Formula, Space group, Theory, Calculated energy band gap [eV], measured
Cu6MoO8, R-3, r²SCAN+U, 1.11, -
Li2LaNb2O7, I4/mmm, DFT (r2SCAN), 0.00, -
BaCaZnP2, Cmc21, DD-r²SCANH with spin-orbit coupling, 1.36, -
Zn4O3Se, I-42m, an optimally tuned hybrid with spin-orbit coupling, 2.69, -
Ga4AsP3, Amm2, r²SCAN+rVV10, 1.59, "GaP0.75As0.25 (alloy, F-43m): band gap = 2.12 eV (300 K, indirect, single-crystal epitaxial film, optical measurement)"
Cu(NH3)Cl, I213, hybrid DFT (HSE06), 3.66, -
Cr4GeS8, F-43m, DFT (r2SCAN), 0.37, -
SbS2, P21, r²SCAN+rVV10, 1.27, -
MgZn2Te3, Imm2, DFT (r2SCAN), 2.12, -
Ba3Lu4O9, R3, hybrid DFT (HSE06), 5.03, "band gap = 5.64 eV (powder, diffuse reflectance)"
Sr4Ti3O10, I4/mmm, r²SCANh, 3.12, "Sr4Ti3O10 (I4/mmm): band gap = 3.39 eV (film, 49.3 nm, in the basal plane, ellipsometry and reflectivity)"
wurtzite MgSe, P63mc, G0W0 with spin-orbit coupling, 4.51, "MgSe (zinc blende, F-43m): band gap = 4.05 eV (300 K)"
BiMg2FeO6, R3, hybrid DFT (HSE06), 2.51, -
Cu2MgSiS4, Pmn21, an optimally tuned hybrid with spin-orbit coupling, 3.44, band gap = 3.2 eV (orthorhombic)
melilite-type Ca2ZnGe2O7, -, HSE06 with spin-orbit coupling, 4.91, -
CdGa4Sb4Se, R3m, HSE06 with spin-orbit coupling, 0.56, -